Calculated properties

Compound & Space group & System & Theory & Result & lab value \\
\hline
Sc(OH)3 & R-3 & - & HSE & theoretical E_g (direct) 7.22 eV & - \\
Y2FeCrO6(21-1) surface & P21/c, no. 14 & - & r²SCAN & ionization potential (IP) 5.3 eV & - \\
C49 HfSi2 & - & - & GGA-PBEsol & 300 K nanowire resistivity for a square cross section 8 nm on a side 30.3 μΩ·cm & - \\
AgGa5Te8 & P-42m, no. 111 & - & phonons at Γ and the response to a field (r²SCAN+rVV10) & DC dielectric constant specified in the AMSET settings 12.6; effective polar optical phonon energy 21 meV & - \\
Fe4Ti2O9 & Cc, no. 9 & - & r²SCAN+U, with HSE06's ε∞ & max. Gamma-point phonon frequency (incl. LO/TO splitting) 762 cm⁻¹; maximum principal refractive index n_max 2.54 & - \\
pseudowollastonite-type SrGeO3 & C2/c & - & HSE & theoretical E_g (direct) 5.34 eV; theoretical band gap in the presence of spin-orbit coupling 5.29 eV & band gap = 5.2 eV (optical transmission); SrGeO3 (cubic perovskite, Pm-3m): smallest direct gap = 3.5 eV \\
MgCd2O3 & Cmc21, no. 36 & - & HSEsol & V/N 14 Å³/atom & - \\
AuSb2 & Pa-3 & - & isotropic Eliashberg theory in PBEsol, with spin-orbit coupling & isotropic Eliashberg T_c with SOC 0.3 K & - \\
Cd2AsI & Pna21, no. 33 & temperature: 300 & GGA-PBEsol & largest principal value of the PBEsol BTE lattice thermal conductivity tensor at 300 K 0.53 W/(m·K); PBEsol-BTE mean phonon thermal conductivity at 300 K neglecting phonon-isotope scattering 0.50 W/(m·K); τ_4ph⁻¹/τ_tot⁻¹ of heat-carrying modes (300 K, BTE, PBEsol) 32.4 %; MFP above which phonons contribute half of κ_L at 300 K from the Boltzmann transport equation with PBEsol 15.8 nm; PBEsol lattice thermal conductivity κ_a at T = 300 K from the Peierls–Boltzmann equation 0.43 W/(m·K); lattice thermal conductivity along the b axis at 300 K from the Boltzmann transport equation with PBEsol 0.53 W/(m·K) & - \\
Ni2V2O7 & P21/c & - & r²SCAN+U, Reuss's bound at 300 K & Reuss-averaged bulk modulus at 300 K from r2SCAN with a Hubbard U correction 112.5 GPa & - \\
ZnCrO4 & Cmcm, no. 63 & - & r²SCAN & r2SCAN-BTE phonon thermal conductivity at 300 K, maximised over all directions 6.01 W/(m·K) & - \\
LaCo2Ga9(10-10) surface & P6/mmm, no. 191 & no spin & GGA-PBEsol & work function Φ 3.5 eV & - \\
RbPO2F2(211) surface & Pnma, no. 62 & - & r²SCAN & E_surf 0.2 J/m^2 & - \\
TiNb5(131) surface & Cmmm, no. 65 & - & r²SCAN & work function Φ 4.6 eV & - \\
ScAlB3 & R-3m, no. 166 & - & r²SCAN & proportion of the positive part of the thermal expansion coefficient α at 300 K cancelled by phonons with Grüneisen parameter γ < 0, from the r2SCAN functional 0.00 %; r2SCAN full-QHA average linear CTE at 300 K 7.9 10⁻⁶/K; mean thermal pressure coefficient over 300–1000 K (r2SCAN) 4.92 MPa/K & - \\
LiZr3In4 & I4/mmm, no. 139 & spin-orbit: if heavy & isotropic Eliashberg theory in r²SCAN & T_c (iso. Eliashberg, r2SCAN, incl. any SOC correction) 0.0 K & - \\